Relaxed structures from a DFT study of Cr on Cd's site in CdTe (F-43m)

They can include metastable forms and reference structures, such as a clean host or a free molecule. Learned potentials proposed many of the starting structures, and made any amorphous part.

A periodic cell (Cd26CrTe27, charge +4), relaxed in r2SCAN+rVV10 with forces of up to 0.13 eV/Å left:
54
Lattice="9.7754 0 -9.7754 0 9.7754 -9.7754 9.7754 9.7754 0" pbc="T T T"
Te 11.174 11.183 -18.157
Te 18.096 18.084 -18.102
Te 14.677 14.669 -17.906
Te 14.671 11.449 -14.659
Te 11.424 14.669 -14.65
Te 17.912 14.663 -14.671
Te 14.667 17.909 -14.666
Te 11.389 8.166 -14.637
Te 8.17 11.37 -14.645
Cd 6.521 6.522 -13.028
Cd 9.775 9.774 -12.971
Cd 13.012 13.03 -13.007
Te 11.377 4.907 -11.379
Te 8.131 8.133 -11.419
Te 14.637 8.162 -11.389
Te 4.906 11.37 -11.374
Te 11.403 11.4 -11.405
Te 8.162 14.623 -11.387
Te 14.651 14.662 -11.414
Te 18.136 11.196 -11.184
Te 11.238 18.089 -11.222
Cd 9.773 6.591 -9.78
Cd 6.581 9.773 -9.773
Cd 12.97 9.775 -9.775
Cd 9.776 12.985 -9.772
Cr 9.764 19.52 -9.778
Cd 6.452 3.333 -9.687
Cd 3.306 6.488 -9.682
Te 8.17 4.906 -8.176
Te 4.911 8.166 -8.158
Te 14.645 11.365 -8.177
Te 11.385 14.627 -8.165
Te 11.412 8.132 -8.138
Te 8.147 11.398 -8.144
Cd 9.774 9.771 -6.575
Cd 6.47 0.08 -6.468
Cd 3.272 3.268 -6.503
Cd 0.09 6.49 -6.469
Cd 6.501 6.51 -6.498
Cd 13.029 6.535 -6.524
Cd 6.547 13.035 -6.541
Cd 9.676 3.354 -6.432
Cd 3.325 9.707 -6.447
Te 4.883 4.872 -4.889
Te 8.16 8.158 -4.911
Te 11.376 11.365 -4.905
Cd 3.321 0.086 -3.314
Cd 0.091 3.335 -3.322
Cd 6.5 3.275 -3.272
Cd 3.277 6.515 -3.273
Cd 9.69 6.493 -3.288
Cd 6.462 9.701 -3.312
Cd 3.332 3.347 -0.089
Cd 6.479 6.493 -0.091

A periodic cell (Cd26CrTe27, charge +4, net moment 2 μB), relaxed in r2SCAN+rVV10:
54
Lattice="9.7754 0 -9.7754 0 9.7754 -9.7754 9.7754 9.7754 0" pbc="T T T"
Te 11.264 11.289 -18.065
Te 18.019 18.01 -18.019
Te 14.663 14.637 -17.919
Cd 13.028 9.779 -16.298
Te 11.397 8.154 -14.658
Te 8.146 11.392 -14.655
Te 14.664 11.396 -14.662
Te 11.406 14.641 -14.664
Te 17.925 14.641 -14.661
Te 14.666 17.905 -14.663
Cd 6.517 6.52 -13.036
Cd 13.037 6.528 -13.037
Cd 9.764 9.796 -13.016
Cd 16.301 9.781 -13.021
Cd 13.027 13.051 -13.025
Te 11.396 4.899 -11.396
Te 8.136 8.124 -11.414
Te 14.655 8.15 -11.399
Te 4.9 11.393 -11.403
Te 11.399 11.384 -11.403
Te 8.15 14.644 -11.4
Te 14.663 14.642 -11.404
Te 18.055 11.301 -11.264
Te 11.316 18.01 -11.302
Cd 9.775 6.561 -9.775
Cd 6.537 9.796 -9.784
Cd 13.012 9.796 -9.766
Cd 9.773 13.042 -9.775
Cr 9.772 19.5 -9.783
Cd 6.503 3.28 -9.722
Cd 3.279 6.511 -9.73
Te 8.155 4.898 -8.154
Te 4.895 8.153 -8.15
Te 11.397 14.641 -8.152
Te 11.412 8.122 -8.138
Te 8.15 11.382 -8.148
Te 14.65 11.388 -8.148
Cd 6.501 0.042 -6.5
Cd 3.264 3.274 -6.507
Cd 9.729 3.28 -6.504
Cd 0.042 6.512 -6.5
Cd 6.515 6.527 -6.512
Cd 13.038 6.527 -6.512
Cd 9.783 9.792 -6.53
Cd 6.529 13.05 -6.52
Te 4.886 4.891 -4.889
Te 8.151 8.148 -4.889
Te 11.402 11.385 -4.895
Cd 3.282 0.041 -3.275
Cd 0.052 3.277 -3.268
Cd 6.509 3.281 -3.267
Cd 9.742 6.517 -3.268
Cd 3.27 3.28 -0.046
Cd 6.5 6.515 -0.035

A periodic cell (Cd26CrTe27, charge +2, net moment 2 μB), relaxed in r2SCAN+rVV10:
54
Lattice="9.7754 0 -9.7754 0 9.7754 -9.7754 9.7754 9.7754 0" pbc="T T T"
Te 11.256 11.281 -18.071
Te 17.986 18.019 -17.983
Te 14.659 14.648 -17.92
Te 11.401 8.156 -14.659
Te 14.664 11.405 -14.66
Te 11.408 14.647 -14.67
Te 17.918 14.648 -14.657
Te 14.664 17.903 -14.666
Te 8.156 11.394 -14.644
Cd 6.522 6.521 -13.027
Cd 9.78 9.776 -13.002
Cd 13.03 13.035 -13.028
Te 11.399 4.899 -11.401
Te 8.139 8.136 -11.41
Te 14.658 8.154 -11.398
Te 4.906 11.395 -11.394
Te 11.406 11.404 -11.408
Te 14.665 14.649 -11.405
Te 8.161 14.661 -11.392
Te 18.063 11.292 -11.258
Te 11.35 18.02 -11.34
Cd 9.774 6.552 -9.775
Cd 6.547 9.777 -9.771
Cd 13.002 9.776 -9.777
Cd 9.776 13.014 -9.773
Cr 9.773 19.462 -9.782
Cd 6.509 3.274 -9.725
Cd 3.278 6.517 -9.735
Te 8.149 4.898 -8.15
Te 14.642 11.393 -8.156
Te 11.389 14.661 -8.159
Te 11.406 8.134 -8.142
Te 4.893 8.156 -8.147
Te 8.143 11.402 -8.143
Cd 6.488 0.065 -6.485
Cd 3.258 3.285 -6.516
Cd 9.729 3.273 -6.51
Cd 0.033 6.517 -6.493
Cd 6.507 6.529 -6.502
Cd 13.03 6.52 -6.524
Cd 3.254 9.771 -6.52
Cd 9.771 9.773 -6.543
Cd 6.523 13.034 -6.52
Te 4.887 4.883 -4.887
Te 8.15 8.153 -4.887
Te 11.394 11.391 -4.907
Cd 3.295 0.065 -3.291
Cd 0.049 3.272 -3.263
Cd 6.519 3.285 -3.256
Cd 3.273 6.529 -3.269
Cd 9.75 6.516 -3.273
Cd 6.524 9.767 -3.248
Cd 3.263 3.273 -0.045
Cd 6.503 6.517 -0.032

A periodic cell (Cd26CrTe27, net moment 4 μB), relaxed in r2SCAN+rVV10:
54
Lattice="9.7754 0 -9.7754 0 9.7754 -9.7754 9.7754 9.7754 0" pbc="T T T"
Te 11.337 11.363 -17.977
Te 18.013 17.921 -17.998
Te 14.669 14.673 -17.917
Cd 6.566 9.778 -16.335
Cd 13.006 9.821 -16.312
Cd 16.29 13.04 -16.289
Te 11.411 8.144 -14.669
Te 8.158 11.399 -14.673
Te 14.661 11.4 -14.666
Te 11.415 14.67 -14.659
Te 17.913 14.667 -14.664
Te 14.666 17.959 -14.658
Cd 9.761 3.273 -13.022
Cd 6.509 6.534 -13.036
Cd 13.038 6.527 -13.036
Cd 9.78 9.776 -13.035
Cd 16.315 9.815 -13.017
Cd 13.04 13.04 -13.033
Te 11.406 4.889 -11.406
Te 8.143 8.143 -11.406
Te 14.672 8.144 -11.415
Te 4.872 11.402 -11.388
Te 11.406 11.397 -11.408
Te 17.981 11.363 -11.356
Te 8.14 14.633 -11.412
Te 14.659 14.667 -11.404
Te 11.321 17.922 -11.321
Cd 6.537 3.267 -9.793
Cd 3.253 6.522 -9.757
Cd 9.775 6.526 -9.775
Cd 6.514 9.778 -9.77
Cd 13.036 9.774 -9.782
Cd 9.776 13.03 -9.774
Cr 9.772 19.532 -9.78
Cd 13.015 3.274 -9.745
Te 14.675 11.392 -8.161
Te 8.143 4.889 -8.145
Te 4.877 8.15 -8.137
Te 11.406 8.141 -8.146
Te 8.142 11.397 -8.143
Te 11.411 14.631 -8.139
Cd 3.271 3.243 -6.508
Cd 9.796 3.278 -6.525
Cd 0.015 6.515 -6.515
Cd 6.511 6.528 -6.515
Cd 13.048 6.541 -6.506
Cd 9.77 9.773 -6.515
Te 4.886 4.878 -4.889
Te 8.138 8.14 -4.882
Te 11.392 11.395 -4.879
Cd 6.506 3.247 -3.265
Cd 9.768 6.519 -3.252
Cd 3.215 0.006 -3.21
Cd 6.53 6.526 -0.012

A periodic cell (Cd26CrTe27, charge -2), relaxed in r2SCAN+rVV10 with forces of up to 0.10 eV/Å left:
54
Lattice="9.7754 0 -9.7754 0 9.7754 -9.7754 9.7754 9.7754 0" pbc="T T T"
Cd 13.015 13.001 -19.489
Cd 16.379 16.374 -19.471
Te 18.178 18.108 -18.172
Te 11.353 11.283 -17.963
Te 14.668 14.681 -17.924
Cd 19.48 16.377 -16.367
Cd 16.415 19.444 -16.408
Cd 13.049 9.793 -16.27
Cd 9.819 12.999 -16.305
Cd 16.289 13.073 -16.273
Cd 13.068 16.309 -16.258
Te 11.401 8.127 -14.665
Te 8.131 11.39 -14.681
Te 14.677 11.421 -14.652
Te 11.406 14.672 -14.665
Te 14.669 17.991 -14.655
Te 17.947 14.673 -14.648
Cd 16.267 16.3 -13.056
Cd 13.032 6.529 -13.007
Cd 9.782 9.793 -13.047
Cd 16.316 9.814 -13.011
Cd 6.529 13.038 -13.018
Cd 19.501 12.971 -12.989
Cd 13.054 13.071 -13.038
Cd 9.867 16.365 -12.953
Cd 12.921 19.45 -12.911
Te 11.4 4.851 -11.397
Te 8.143 8.145 -11.404
Te 14.683 8.135 -11.392
Te 4.865 11.396 -11.411
Te 11.409 11.412 -11.404
Te 8.145 14.683 -11.407
Te 14.674 14.674 -11.376
Te 18.036 11.233 -11.295
Te 11.16 18.103 -11.153
Cd 9.778 6.511 -9.773
Cd 6.501 9.795 -9.767
Cd 13.053 9.79 -9.773
Cd 16.34 12.968 -9.832
Cd 9.778 13.076 -9.769
Cd 12.958 16.375 -9.838
Cr 9.82 0.17 -9.739
Te 8.151 4.851 -8.153
Te 4.882 8.129 -8.145
Te 11.408 8.142 -8.14
Te 8.147 11.411 -8.139
Te 14.688 11.39 -8.131
Te 11.416 14.678 -8.13
Cd 3.263 3.26 -6.516
Cd 6.545 6.531 -6.518
Cd 9.776 9.789 -6.492
Te 4.892 4.891 -4.883
Te 8.161 8.132 -4.863
Te 11.423 11.393 -4.865

A periodic cell (Cd26CrTe27, charge -2, net moment 4 μB), relaxed in r2SCAN+rVV10 with forces of up to 0.15 eV/Å left:
54
Lattice="9.7754 0 -9.7754 0 9.7754 -9.7754 9.7754 9.7754 0" pbc="T T T"
Cd 12.989 13.005 -19.511
Cd 16.323 16.316 -19.504
Te 11.321 11.324 -18.007
Te 17.967 17.982 -17.968
Te 14.649 14.655 -17.93
Cd 13.001 9.836 -16.324
Cd 9.815 13.001 -16.337
Cd 16.279 13.06 -16.276
Cd 19.508 16.32 -16.323
Cd 16.311 19.532 -16.307
Te 11.408 8.135 -14.686
Te 8.152 11.4 -14.672
Te 14.664 11.394 -14.665
Te 11.393 14.654 -14.676
Te 14.66 17.915 -14.664
Te 17.93 14.66 -14.65
Cd 9.795 9.776 -13.052
Cd 13.052 13.06 -13.051
Cd 6.526 6.527 -13.027
Cd 13.038 6.533 -13.03
Cd 16.326 9.836 -12.999
Cd 6.53 13.036 -13.025
Cd 19.514 13.009 -12.988
Cd 9.821 16.318 -13.001
Cd 13.017 19.534 -13.016
Te 11.405 4.879 -11.404
Te 14.688 8.138 -11.405
Te 8.15 8.157 -11.399
Te 4.877 11.404 -11.403
Te 11.421 11.403 -11.415
Te 8.153 14.668 -11.397
Te 14.677 14.659 -11.398
Te 11.359 17.983 -11.358
Te 18 11.335 -11.32
Cd 9.776 6.516 -9.77
Cd 6.492 9.778 -9.761
Cd 13.06 9.777 -9.786
Cd 9.775 13.024 -9.776
Cd 16.338 13.013 -9.805
Cd 13.003 16.318 -9.821
Cr 9.773 19.512 -9.779
Te 11.396 14.668 -8.156
Te 8.143 4.883 -8.137
Te 4.861 8.137 -8.146
Te 11.403 8.157 -8.147
Te 8.132 11.403 -8.135
Te 14.674 11.405 -8.147
Cd 6.514 6.543 -6.511
Cd 13.027 6.516 -6.521
Cd 9.761 9.779 -6.495
Cd 13.023 13.039 -6.526
Te 4.888 4.877 -4.888
Te 8.146 8.14 -4.861
Te 11.4 11.405 -4.878

A periodic cell (Cd26CrTe27, charge -1, net moment 5 μB), relaxed in r2SCAN+rVV10 with forces of up to 0.14 eV/Å left:
54
Lattice="9.7754 0 -9.7754 0 9.7754 -9.7754 9.7754 9.7754 0" pbc="T T T"
Cd 12.998 13.019 -19.496
Cd 16.326 16.321 -19.517
Te 11.32 11.337 -18.004
Te 17.976 17.965 -17.97
Te 14.657 14.667 -17.926
Cd 12.994 9.84 -16.331
Cd 9.83 13.018 -16.321
Cd 16.278 13.055 -16.281
Cd 13.05 16.309 -16.279
Cd 19.521 16.316 -16.317
Cd 16.333 19.527 -16.321
Te 11.406 8.143 -14.682
Te 8.155 11.404 -14.675
Te 14.66 11.396 -14.667
Te 11.408 14.665 -14.668
Te 17.919 14.666 -14.658
Te 14.664 17.944 -14.659
Cd 13.034 6.532 -13.03
Cd 9.78 9.777 -13.044
Cd 16.328 9.842 -13
Cd 6.517 13.022 -13.028
Cd 19.503 13.023 -13
Cd 13.051 13.053 -13.042
Cd 9.81 16.316 -13.006
Cd 16.279 16.305 -13.039
Cd 12.997 19.529 -12.996
Te 11.407 4.877 -11.407
Te 8.144 8.142 -11.403
Te 14.684 8.143 -11.409
Te 4.869 11.402 -11.395
Te 11.414 11.399 -11.412
Te 8.146 14.658 -11.406
Te 14.67 14.662 -11.397
Te 11.354 17.961 -11.352
Te 17.998 11.344 -11.33
Cd 9.777 6.511 -9.772
Cd 6.501 9.778 -9.77
Cd 13.052 9.776 -9.779
Cd 9.776 13.037 -9.775
Cd 16.331 13.017 -9.818
Cd 13.005 16.316 -9.804
Cr 9.772 19.513 -9.783
Te 14.681 11.398 -8.153
Te 8.146 4.875 -8.14
Te 4.867 8.142 -8.143
Te 11.406 8.144 -8.146
Te 8.136 11.4 -8.139
Te 11.404 14.655 -8.145
Cd 6.519 6.531 -6.518
Cd 9.77 9.777 -6.502
Cd 13.034 13.016 -6.519
Te 4.886 4.875 -4.889
Te 8.142 8.142 -4.869
Te 11.393 11.401 -4.872

A periodic cell (Cd26CrTe27, charge +1, net moment 3 μB), relaxed in r2SCAN+rVV10:
54
Lattice="9.7754 0 -9.7754 0 9.7754 -9.7754 9.7754 9.7754 0" pbc="T T T"
Te 11.37 11.274 -17.95
Te 18.004 18.026 -18.01
Te 14.673 14.667 -17.925
Cd 9.79 6.554 -16.292
Cd 9.78 13.025 -16.282
Te 14.662 11.431 -14.662
Te 11.404 14.667 -14.653
Te 17.927 14.661 -14.665
Te 14.664 17.919 -14.663
Te 11.408 8.143 -14.645
Te 8.155 11.397 -14.646
Cd 6.519 6.518 -13.03
Cd 9.779 9.776 -13.01
Cd 13.027 13.048 -13.019
Te 11.394 4.853 -11.391
Te 8.145 8.131 -11.406
Te 14.642 8.139 -11.412
Te 17.956 11.254 -11.372
Te 4.904 11.396 -11.395
Te 11.4 11.405 -11.402
Te 8.153 14.673 -11.399
Te 14.661 14.662 -11.394
Te 11.317 18.023 -11.324
Cr 9.782 0.049 -9.774
Cd 9.775 6.524 -9.775
Cd 3.254 6.553 -9.756
Cd 16.299 6.554 -9.791
Cd 6.541 9.776 -9.771
Cd 13.009 9.771 -9.781
Cd 3.265 13.022 -9.77
Cd 9.773 13.039 -9.775
Cd 16.298 13.014 -9.765
Te 8.16 4.852 -8.156
Te 14.642 11.392 -8.156
Te 11.393 14.673 -8.155
Te 4.904 8.143 -8.142
Te 11.403 8.13 -8.146
Te 8.148 11.405 -8.148
Cd 6.514 0.049 -6.509
Cd 3.255 3.285 -6.522
Cd 6.52 6.497 -6.526
Cd 13.035 6.52 -6.518
Cd 3.295 9.762 -6.477
Cd 9.768 9.771 -6.536
Cd 6.529 13.047 -6.525
Te 4.886 4.879 -4.888
Te 8.135 8.136 -4.907
Te 11.396 11.392 -4.908
Cd 3.267 0.048 -3.262
Cd 6.522 3.285 -3.252
Cd 3.252 6.498 -3.253
Cd 9.762 6.552 -3.256
Cd 6.476 9.755 -3.298
Cd 9.785 13.016 -3.255

A periodic cell (Cd63CrTe64, net moment 4 μB), relaxed in r2SCAN+rVV10:
128
Lattice="-13.0339 0 13.0339 0 13.0339 13.0339 -13.0339 13.0339 0" pbc="T T T"
Cd -6.518 6.517 0.001
Cd -9.79 9.778 0.014
Cd -16.223 13.026 3.198
Cd -9.762 6.498 3.269
Cd -3.265 6.521 3.262
Cd -13.012 9.767 3.259
Cd -6.524 9.779 3.261
Te -4.887 4.879 4.887
Te -8.143 8.14 4.891
Te -11.396 11.408 4.885
Te -14.649 14.663 4.874
Cd -13.03 6.518 6.515
Cd -6.516 6.509 6.517
Cd -0.001 6.518 6.52
Cd -16.291 9.786 6.51
Cd -9.771 9.777 6.514
Cd -3.262 9.777 6.518
Cd -13.028 13.035 6.512
Cd -16.291 16.28 6.509
Te -8.146 4.879 8.146
Te -11.401 8.147 8.142
Te -4.888 8.14 8.143
Te -14.658 11.409 8.143
Te -8.142 11.405 8.144
Te -17.923 14.655 8.146
Te -11.4 14.663 8.144
Te -14.663 17.91 8.14
Cd -13.048 3.273 9.782
Cd -16.296 6.532 9.774
Cd -9.768 6.522 9.772
Cd -3.268 6.5 9.766
Cd -19.56 9.786 9.779
Cd -13.031 9.777 9.772
Cd -6.51 9.778 9.772
Cd -0.012 9.768 9.776
Cd -16.291 13.032 9.777
Cd -9.773 13.033 9.774
Cd -19.561 16.279 9.779
Cd -13.033 16.287 9.773
Cd -9.775 19.551 9.78
Te -11.402 4.897 11.404
Te -8.138 8.15 11.404
Te -14.664 8.154 11.406
Te -17.925 11.41 11.409
Te -11.402 11.403 11.403
Te -4.877 11.409 11.397
Te -21.2 14.664 11.421
Te -14.661 14.658 11.405
Te -8.142 14.662 11.401
Te -17.928 17.91 11.405
Te -11.402 17.913 11.403
Te -14.668 21.154 11.396
Cr -13.039 0.016 13.032
Cd -16.267 3.263 13.013
Cd -13.035 6.522 13.033
Cd -16.297 9.777 13.037
Cd -9.771 9.777 13.033
Cd -3.238 9.782 13.018
Cd -19.558 13.035 13.04
Cd -13.033 13.029 13.034
Cd -6.51 13.033 13.028
Cd -16.294 16.286 13.034
Cd -9.772 16.287 13.034
Cd -13.032 19.54 13.034
Cd -19.546 19.553 13.034
Cd -9.8 3.264 13.061
Te -24.504 14.629 14.633
Te -4.865 14.659 14.648
Te -14.541 24.449 14.571
Te -14.664 4.899 14.665
Te -17.929 8.149 14.665
Te -11.404 8.152 14.661
Te -21.19 11.41 14.67
Te -14.664 11.402 14.666
Te -8.141 11.408 14.66
Te -17.925 14.664 14.668
Te -11.403 14.657 14.663
Te -21.182 17.928 14.671
Te -14.664 17.913 14.665
Te -8.137 17.909 14.663
Te -17.908 21.193 14.657
Te -11.394 21.152 14.671
Cd -13.016 3.278 16.287
Cd -9.771 6.535 16.297
Cd -13.035 9.775 16.296
Cd -6.506 9.787 16.291
Cd -16.294 13.032 16.294
Cd -9.775 13.03 16.293
Cd -22.832 13.065 16.275
Cd -19.551 16.297 16.298
Cd -13.033 16.286 16.294
Cd -6.503 16.276 16.288
Cd -16.289 19.552 16.288
Te -14.664 8.145 17.926
Te -17.926 11.405 17.923
Te -11.406 11.405 17.925
Te -21.184 14.666 17.919
Te -14.665 14.66 17.923
Te -8.141 14.654 17.922
Te -24.427 17.933 17.927
Te -17.921 17.93 17.922
Te -11.403 17.909 17.928
Te -21.175 21.2 17.926
Te -14.66 21.187 17.916
Te -17.888 24.462 17.89
Cd -19.552 13.04 19.55
Cd -16.294 16.294 19.548
Cd -9.775 9.787 19.562
Cd -13.038 13.032 19.555
Cd -22.804 16.297 19.554
Cd -9.774 16.278 19.558
Cd -19.551 19.56 19.551
Cd -19.549 26.056 19.551
Te -14.669 11.404 21.183
Te -17.919 14.664 21.18
Te -11.415 14.66 21.194
Te -21.176 17.928 21.182
Te -14.671 17.931 21.178
Te -24.438 21.182 21.184
Te -17.925 21.197 21.178
Te -21.211 24.463 21.213
Cd -16.27 13.062 22.821
Cd -19.548 16.295 22.807
Cd -22.875 26.059 22.874
Te -17.918 17.926 24.436
Te -21.187 21.188 24.445
Te -14.61 14.631 24.473
Te -24.552 24.44 24.534

A periodic cell (Cd63CrTe64, charge -1, net moment 5 μB), relaxed in r2SCAN+rVV10:
128
Lattice="-13.0339 0 13.0339 0 13.0339 13.0339 -13.0339 13.0339 0" pbc="T T T"
Cd -6.514 6.516 0
Te -4.886 4.884 4.888
Te -8.147 8.143 4.888
Te -11.402 11.405 4.867
Te -14.657 14.667 4.871
Cd -13.035 6.516 6.52
Cd -6.517 6.514 6.518
Cd -9.781 9.788 6.505
Cd -19.55 13.029 6.52
Cd -13.031 13.034 6.492
Cd -16.283 16.282 6.508
Cd -13.031 19.548 6.515
Te -8.147 4.885 8.148
Te -11.398 8.149 8.143
Te -4.886 8.143 8.148
Te -14.658 11.408 8.141
Te -8.143 11.402 8.146
Te -17.925 14.669 8.149
Te -11.404 14.659 8.142
Te -14.665 17.919 8.147
Cd -9.78 6.513 9.782
Cd -13.035 9.773 9.772
Cd -6.501 9.788 9.783
Cd -16.297 13.03 9.772
Cd -9.77 13.036 9.774
Cd -19.564 16.283 9.788
Cd -13.031 16.291 9.774
Cd -16.285 19.556 9.784
Te -11.403 4.88 11.403
Te -14.661 8.145 11.408
Te -8.141 8.15 11.4
Te -17.928 11.409 11.41
Te -11.401 11.402 11.404
Te -4.865 11.407 11.402
Te -21.202 14.667 11.41
Te -14.665 14.659 11.404
Te -8.138 14.66 11.408
Te -17.924 17.92 11.404
Te -11.405 17.92 11.409
Te -14.663 21.192 11.404
Cd -13.033 6.499 13.035
Cd -6.519 6.517 13.037
Cd -16.297 9.774 13.033
Cd -9.77 9.773 13.038
Cd -19.579 13.035 13.036
Cd -13.034 13.031 13.034
Cd -6.487 13.035 13.033
Cd -16.296 16.292 13.037
Cd -9.771 16.291 13.034
Cd -13.034 19.567 13.035
Cr -13.044 26.057 13.036
Cd -22.845 16.27 13.078
Cd -16.261 22.837 13.071
Te -24.496 14.614 14.604
Te -14.614 24.477 14.619
Te -14.662 4.878 14.667
Te -17.924 8.149 14.671
Te -11.406 8.144 14.663
Te -21.202 11.405 14.666
Te -14.664 11.402 14.666
Te -8.139 11.41 14.66
Te -17.928 14.66 14.662
Te -11.403 14.66 14.666
Te -4.864 14.665 14.661
Te -21.184 17.924 14.662
Te -14.661 17.92 14.663
Te -8.144 17.919 14.667
Te -17.921 21.179 14.657
Te -11.404 21.192 14.664
Cd -16.285 6.512 16.288
Cd -19.566 9.787 16.286
Cd -13.031 9.773 16.299
Cd -16.296 13.036 16.296
Cd -9.771 13.031 16.298
Cd -22.846 13.086 16.257
Cd -26.02 16.268 16.259
Cd -19.558 16.296 16.293
Cd -13.035 16.292 16.297
Cd -6.504 16.28 16.283
Cd -22.805 19.554 16.297
Cd -16.293 19.556 16.293
Cd -9.783 19.556 16.285
Cd -19.54 22.813 16.293
Cd -13.07 22.833 16.266
Cd -16.254 26.033 16.261
Te -14.668 8.149 17.928
Te -17.923 11.401 17.924
Te -11.409 11.409 17.929
Te -21.182 14.66 17.92
Te -14.663 14.66 17.929
Te -8.144 14.667 17.925
Te -24.435 17.923 17.919
Te -17.923 17.922 17.921
Te -11.402 17.919 17.924
Te -21.179 21.187 17.923
Te -14.658 21.176 17.925
Te -17.916 24.448 17.919
Cd -22.806 16.296 19.547
Cd -16.292 22.811 19.544
Cd -16.286 9.788 19.566
Cd -19.55 13.04 19.551
Cd -13.036 13.035 19.578
Cd -16.294 16.298 19.556
Cd -9.785 16.282 19.564
Cd -19.55 19.555 19.551
Cd -22.809 22.813 19.561
Te -14.665 11.405 21.202
Te -17.92 14.662 21.181
Te -11.409 14.667 21.201
Te -21.177 17.922 21.182
Te -14.663 17.924 21.184
Te -24.441 21.174 21.18
Te -17.922 21.186 21.182
Te -21.186 24.448 21.188
Cd -16.257 13.088 22.843
Cd -19.542 16.296 22.811
Cd -13.076 16.272 22.843
Cd -22.807 19.554 22.811
Cd -16.296 19.552 22.809
Cd -26.027 22.835 22.838
Cd -19.561 22.813 22.811
Cd -22.847 26.034 22.847
Te -17.917 17.921 24.443
Te -21.179 21.178 24.445
Te -14.606 14.618 24.492
Te -24.49 24.483 24.49
Cd -16.255 16.268 26.027
Cd -22.84 22.836 26.03

A periodic cell (Cd63CrTe64, charge +1, net moment 3 μB), relaxed in r2SCAN+rVV10:
128
Lattice="-13.0339 0 13.0339 0 13.0339 13.0339 -13.0339 13.0339 0" pbc="T T T"
Cd -6.522 6.521 -0.002
Cd -9.797 9.816 0.02
Cd -3.247 0.034 3.249
Cd -13.016 9.813 3.245
Cd -6.526 3.268 3.261
Cd -9.778 6.521 3.256
Cd -3.253 6.496 3.251
Cd -6.507 9.756 3.262
Cd -9.723 13.004 3.312
Cd -13.028 16.268 3.258
Te -4.887 4.882 4.887
Te -8.147 8.137 4.887
Te -11.401 11.403 4.911
Te -14.655 14.663 4.901
Cd -6.516 0.006 6.517
Cd -9.773 3.268 6.507
Cd -3.262 3.269 6.527
Cd -13.035 6.521 6.514
Cd -6.519 6.51 6.515
Cd 0.002 6.523 6.522
Cd -16.29 9.781 6.521
Cd -9.771 9.756 6.528
Cd -3.269 9.754 6.499
Cd -13.03 13.034 6.542
Cd -6.518 13.022 6.517
Cd -9.776 16.3 6.531
Te -8.148 4.882 8.147
Te -4.892 8.137 8.143
Te -8.152 11.401 8.147
Te -17.921 14.661 8.149
Te -14.66 17.928 8.149
Te -11.407 8.132 8.155
Te -14.663 11.401 8.155
Te -11.403 14.671 8.155
Cd -3.313 13 9.72
Cd -9.786 0.035 9.786
Cd -6.508 3.269 9.773
Cd -16.291 6.518 9.778
Cd -9.783 6.496 9.783
Cd -3.26 6.523 9.775
Cd -19.55 9.782 9.782
Cd -13.031 9.771 9.78
Cd -6.533 9.756 9.767
Cd -16.288 13.038 9.781
Cd -9.779 13.03 9.779
Cd -13.036 16.298 9.782
Cd -6.527 16.301 9.779
Te -11.418 4.855 11.419
Te -14.661 8.138 11.407
Te -8.155 8.132 11.407
Te -17.913 11.402 11.406
Te -11.405 11.399 11.407
Te -4.911 11.401 11.398
Te -21.168 14.662 11.413
Te -14.661 14.666 11.408
Te -8.156 14.67 11.402
Te -17.92 17.927 11.409
Te -11.406 17.931 11.405
Te -14.66 21.192 11.407
Cr -13.042 0.098 13.039
Cd -13.033 6.517 13.035
Cd -6.512 6.524 13.037
Cd -16.288 9.771 13.037
Cd -9.78 9.77 13.033
Cd -3.24 9.816 13.013
Cd -19.527 13.033 13.039
Cd -13.034 13.031 13.034
Cd -6.543 13.03 13.026
Cd -22.812 16.267 13.04
Cd -16.286 16.298 13.033
Cd -9.783 16.297 13.035
Cd -3.25 16.26 13.033
Cd -13.035 19.552 13.033
Te -24.456 14.528 14.645
Te -17.899 21.211 14.65
Te -14.554 24.552 14.558
Te -14.649 4.854 14.651
Te -17.914 8.132 14.661
Te -11.405 8.137 14.664
Te -21.159 11.403 14.667
Te -14.662 11.399 14.663
Te -8.155 11.401 14.664
Te -17.914 14.67 14.665
Te -11.409 14.666 14.66
Te -4.902 14.657 14.654
Te -21.188 17.914 14.662
Te -14.664 17.932 14.663
Te -8.149 17.926 14.659
Te -11.411 21.192 14.659
Cd -9.773 6.521 16.295
Cd -13.036 9.769 16.289
Cd -6.516 9.783 16.287
Cd -16.29 13.029 16.289
Cd -9.782 13.039 16.287
Cd -19.538 16.301 16.291
Cd -13.034 16.297 16.286
Cd -16.287 19.567 16.286
Te -14.661 8.13 17.912
Te -17.922 11.4 17.915
Te -11.404 11.4 17.913
Te -21.165 14.683 17.937
Te -14.666 14.669 17.913
Te -8.148 14.66 17.92
Te -24.438 17.914 17.915
Te -17.917 17.94 17.918
Te -11.409 17.926 17.919
Te -21.178 21.188 17.922
Te -14.652 21.208 17.904
Te -17.903 24.449 17.905
Cd -9.779 9.782 19.55
Cd -13.042 13.03 19.525
Cd -16.29 16.3 19.54
Cd -19.55 19.559 19.552
Te -14.671 11.399 21.155
Te -17.937 14.681 21.165
Te -11.413 14.657 21.165
Te -21.184 17.94 21.186
Te -14.659 17.911 21.19
Te -24.45 21.211 21.201
Te -17.921 21.186 21.186
Te -21.197 24.449 21.198
Cd -13.053 9.816 22.827
Cd -13.033 16.265 22.812
Cd -22.815 19.567 22.816
Te -14.644 14.527 24.449
Te -17.91 17.91 24.446
Te -21.202 21.211 24.453
Te -24.552 24.563 24.55
